Computed values

Experimentally, C22H12N2O2S (P-1) at ambient pressure has a volume of 10.21 Å³/atom (173 K, diffraction). When C22H12N2O2S (No. 2) (under 2 GPa pressure) is calculated with rVV10, the volume is 9.0 Å³/atom.
We ran MN15-L on the Ti-V-W compound TiV3W8 (No. 115) (remark: doubtful) and found that its density of states within about 0.4 eV of the Fermi level is 0.829 states/eV per atom, its spin polarisation near the Fermi level is 38.57 % and its largest spin moment on one atom is 1.615 μB.
We ran MACE-MPA-0 (machine-learned potential) on the Mo-W-Al-Co compound MoWAl2Co4 (No. 38) and found that its lowest optical phonon at the zone centre (negative if imaginary) is 49.25 cm⁻¹.
We ran optB88-vdW on Sc2SiSe (No. 166) and found that its calculated band gap is 0.00 eV.
We ran rVV10 on W3SiC (No. 63) and found that its density of states within about 0.2 eV of the Fermi level is 0.669 states/eV per atom.
When a sheet of Pb2SeTe (on the lattice of Sn2SeTe) is calculated with sX-LDA (remark: doubtful), the ionization energy is 4.52 eV.
We ran SOGGA on the La-Ru-Sn compound La3RuSn (No. 221) and found that its Poisson's ratio (Hill average) is 0.293, its longitudinal speed of sound in a polycrystal is 3.796 km/s, its transverse speed of sound in a polycrystal is 2.054 km/s and its elastic Debye temperature is 218.5 K.
We ran PET-OMat-S (machine-learned potential) on VHf2NbO8 (vanadium hafnium niobium oxide) (No. 35) (remark: without LO-TO splitting) and found that its highest zone-center phonon frequency is 776 cm-1.